[AM05] Co3Pt2 in No. 164, -0.75% biaxial strain in the (0001) plane: magnetization M = 1.08 μB per atom
[optB88-vdW] Mg2Ge in P-62m: density of states N(E) averaged over approximately EF ± 0.2 eV = 0.227 states/eV per atom
[HSE] Li3PdGa2Al3 in No. 189: Hill-averaged shear modulus GH = 36.05 GPa, Young's modulus E in the Hill approximation = 92.32 GPa, elastic stiffness constant C11 = 146.2 GPa, elastic stiffness constant C12 = 41.87 GPa, elastic stiffness constant C13 = 34.88 GPa, elastic stiffness constant C33 = 119.3 GPa
[rVV10] C4H7BrINS2 in No. 9, at 12 GPa: mean atomic volume = 10.3 A^3/atom; vs expt.: C4H7BrINS2 (Cc) at ambient pressure: volume 14.56 Å³/atom (293 K, diffraction)
[GGA-PBEsol] Cs2CoSeSF in No. 8, +1% uniaxial strain along [11-20] (remark: doubtful: it relaxed to a cell whose proportions differ from the given one's by over 8%): mean atomic volume = 22.4 A^3/atom
[HISS] ReFeRhGe in No. 216 (remark: doubtful): lowest zone-centre optic mode frequency (negative when imaginary) = 139.2 cm⁻¹
[HSE] alpha-BaCu2Se2, +3% biaxial strain in the (001) plane, other dimensions held: calculated smallest valence-to-conduction band gap at the same k-point = 1.628 eV, median optical excitation energy = 5.345 eV; vs expt.: unstrained BaCu2Se2 (Pnma): band gap 1.8 eV (powder, 295 K, diffuse reflectance)
[HSE] Au4In3Sn3Sb2 in No. 160: density of states N(E) averaged over approximately EF ± 0.4 eV = 0.376 states/eV per atom
[HISS] Hf3VCo4 in No. 123, -1% biaxial strain in the (001) plane: magnetization M = 0.63 μB per atom
[r²SCAN] Ni2Fe3Co2 in No. 44 (remark: doubtful: it relaxed to a cell whose proportions differ from the given one's by over 8%): magnetization M = 1.96 μB per atom
[BEEF-vdW] InTaO4 in No. 36: conduction-band effective mass = 0.50 m₀
[r²SCAN] TiInF6 in R-3: mean atomic volume = 14.0 A^3/atom
[r2SCAN+D3(BJ)] InGa7Te3Se5 in No. 156: formation energy per atom = -0.53 eV/atom
[SevenNet-l3i5 (machine-learned potential)] HfTiZr2Co2Si6 in No. 8 (remark: doubtful: it relaxed to a cell whose proportions differ from the given one's by over 8%; without LO-TO splitting): highest-frequency Γ mode without LO–TO splitting = 428 cm⁻¹
[HSE12] Ba2PtNiO6 in No. 225: magnetization M = 0.40 μB per atom
[r²SCAN] Rh2NiAl4 in No. 166, -3% biaxial strain in the (0001) plane: length of lattice vector a = 4.017 Å, cell length c = 20.56 Å, density ρ = 6.455 g/cc, mean distance to the closest neighbouring atom = 2.466 Å, minimum first-shell coordination distance d_min of Al = 2.415 Å, longest Al–neighbour distance in the first coordination sphere = 2.993 Å